kesterite Ag₂ZnSnS₄ by r2SCAN -> theoretical Kane energy at the minimum direct band gap 1.75 eV, theoretical optical absorption edge minus bandgap 0.21 eV
LiMgTcSi (P4/nmm) by r2SCAN -> mass density 4.56 g/cm3, energy relative to competing phases 122 meV atom⁻¹, cohesive energy (E_coh) 3.73 eV/atom, total DOS at the Fermi energy 0.28 per eV per atom
Nb₂NF₇ (C2/m) by HSE06 -> theoretical lowest direct bandgap 4.41 eV
Ho₃Sc (Pm-3m), spin polarisation off by r2SCAN -> mean atomic volume 29 Å3/atom
ScNb₂B₄C (R-3m), compare: mixture by BEEF-vdW against the same mixture -> BEEF-vdW energy relative to the mixture of competing phases 39 meV atom⁻¹
inverse spinel Mg₂TiO₄ (Imma) by G₀W₀@r2SCAN -> smallest vertical quasi-particle gap at the G₀W₀ level with an r²SCAN reference 5.26 eV, Eg,dir − Eg (G0W0 on r2SCAN) 0.04 eV
Li₂IrIn (F-43m) by r2SCAN -> mean atomic volume 15 Å3/atom [measured: Li2IrIn (Fm-3m): volume = 17.01 Å³/atom (diffraction)]
Pt₇Sn₃Se₁₂ (Pm) by r2SCAN -> enthalpy of formation -0.5 eV/atom
BaTi₃O₆ (C2/m) by r2SCAN+rVV10 -> mean atomic volume 14 Å3/atom
As₃Se₄I (R3m), gap: HSE06, wavelength: 589, thickness: 100 by an independent-particle absorption spectrum (PBE+D3, shifted to HSE06's gap) -> theoretical optical absorption edge minus bandgap 0.07 eV, difference in optical absorption threshold between polarizations 0.02 eV, α at λ = 589 nm 59.36 per μm, maximum theoretical power conversion efficiency (PCE) of a solar absorber layer 100 nm thick 21.1 %
ordered Ta₀.₅Nb₀.₅Tc (Fm-3m) by r2SCAN -> enthalpy of formation -0.5 eV/atom
Ca₂Co₂AlC (Immm) by r2SCAN -> net spin moment 0.0 μB/atom
Cs₆OS₂ (Fm-3m) by HSE06 -> theoretical Eg 3.0 eV
cubic BN(110) surface, a different cut by r2SCAN -> surface energy 3.0 J/m^2
Sr3Ga2TiO8 (Pc) by r2SCAN -> enthalpy of formation -2.9 eV/atom
BaSr2Ca (F-43m) by r2SCAN -> mean atomic volume 55 Å3/atom